Simulation summary

AuZr₂ (space group No. 139) / PET-OMAD-S (machine-learned potential) / V/N 20.5 Å3/atom [experiment: volume = 20.52 Å³/atom (diffraction)]